DFT results

Experimentally, Ag2PdO2 (Immm) has a volume of 13.56 Å³/atom (diffraction).
Task: estimate the AM05 result for orthorhombic Ag2PdO2 in No. 71.
Answer: cell volume per atom 13.4 Å³/atom

As measured, LiOH (P4/nmm) has a volume of 9.08 Å³/atom (diffraction).
Task: estimate the MACE-MPA-0+D3(BJ) (machine-learned potential) result for rhombohedral LiOH (lithium hydroxide) in No. 160.
Answer: cell volume per atom 7.8 Å³/atom